DFT results

When L21 TiCo2Sn (+1.5% isotropic strain within the (110) plane) is calculated with rSCAN, the net magnetic moment is 0.50 μB/atom. In the lab, unstrained TiCo2Sn (Fm-3m) shows a saturation moment per atom of 0.49 μB.
We ran LDA+U on Ba2MnB2O6 [C2/m] (magnetic moments reversed on every other (110) plane) and found that its net magnetic moment is 0.00 μB/atom.